Compound, Space group, System, Method, Remark, Result, experimental value
W3Ag, P2/m, +1% biaxial strain in the (001) plane, EAM (force field), -, volume 16.9 A^3/atom, -
palmierite-type Ba₃Nb₂O₈, "R-3m, #166", "ε_[1-100] = +1.5%, uniaxial", DFT-r2SCAN, -, volume 17.5 A^3/atom, unstrained Ba3Nb2O8 (R-3m): volume 17.29 Å³/atom (diffraction)
ferroelectric lithium niobate, -, R3c before relaxation, DFT-PBEsol, -, ΔE relative to R-3 -25.74 meV per atom, -
Ba3SrSi8, R32, +1.6% biaxial strain in the (11-20) plane, DFT-PBEsol, -, E_strain 4.650 meV per atom; avg. in-plane stress (+ = tension) 1.915 GPa, -
orthorhombic Fe3 Mn1 Pd2 Pt2, "Pmmm, #47", -, DFT-PBEsol, -, lattice parameter a 3.648 Å; b-axis length 3.876 Å; unit cell dimension c 7.635 Å; volumetric mass density 12.70 g/cm^3; mean nearest-neighbour distance 2.609 Å; min. Mn–1NN distance 2.577 Å, -
cubic perovskite barium metaplumbate, -, -, DFT-PBE, -, B0 99 GPa, -
rutile zinc fluoride, "P4₂/mnm, #136", "ε_[001] = +3%, uniaxial", PET-OMat-S (machine-learned potential), -, volume 12.3 A^3/atom, unstrained ZnF2 (P42/mnm): volume 11.55 Å³/atom (diffraction)
rhombohedral Cd3 Hg2 S3 Se2, "R3m, #160", "-1.5% (0001) biaxial strain, out-of-plane dimension fixed", PET-MAD-S 1.6+D3(BJ) (machine-learned potential), -, lowest zone-center optical phonon frequency (negative if imaginary) 14.20 cm⁻¹, -
orthorhombic Fe1 Mn1 Pt1, "Imm2, #44", -, DFT-PBE, not the ground state; doubtful, N(E) within ~0.2 eV of EF 0.838 states/eV per atom; spin polarization near EF -17.34 %, -
orthorhombic Fe2 Ni1 Pt1, "Cmmm, #65", -, MACE-MPA-0 (machine-learned potential), without LO-TO splitting, ω_max(Γ) 255 cm⁻¹, -
rutile titanium dioxide, -, -, DFT-PBEsol, without LO-TO splitting, ω_max(Γ) 795 cm⁻¹, "highest zone-centre phonon 826 cm⁻¹ (rutile, B2g, highest Raman-active mode)"
orthorhombic B6 Co1 Fe2 Ni3, "Amm2, #38", "-2.25% (010) biaxial strain, out-of-plane dimension fixed", DFT-PBEsol, -, mean nearest-neighbour distance 1.904 Å; min. Co–1NN distance 2.031 Å; longest Co bond length in the first coordination shell 2.103 Å, -
orthorhombic Nb1 Si4 Ti1, "Amm2, #38", -, DFT-PBE, -, volume 14.7 A^3/atom, -
MoWS2Se2, P-6m2, -, PBE+D3(BJ), -, formation energy from the elements -0.81 eV/atom, -
TiNbAl6, C2/m, -, DFT-r2SCAN, -, N(E) within ~0.2 eV of EF 0.301 states/eV per atom, -
jacutingaite (Pt₂HgSe₃), -, -, HSEsol, -, theoretical energy gap 0.00 eV, -